DFT results

Formula, Space group, Case, Functional, Remark, Result, expt.
NiAs-type chromium(II) telluride, -, (0001) in-plane biaxial strain of +2%, GGA-PBEsol, not the ground state, magnetic moment 0.00 μB/atom, unstrained CrTe (P63/mmc): saturation moment per atom 1.25 μB (0 K)
tetragonal Ba₂ZrSnO₆, "P4/mmm, tetragonal", in the Pb₂ZrSnO₆ lattice, r²SCAN, doubtful, hole mass (harmonic mean over directions) 1.413 m_e, -
rock salt magnesium monosulfide, -, (001) in-plane biaxial strain of +1.5%, MACE-MPA-0 (machine-learned potential), -, volume 18.1 Å³/atom, unstrained MgS (Fm-3m): volume 17.61 Å³/atom (diffraction)
Fe3Co2Pt, P-3m1, -, r²SCAN, -, density of states within about 0.2 eV of the Fermi level 0.879 states/eV per atom; spin polarisation near the Fermi level -69.04 %; largest spin moment on one atom 3.130 μB, -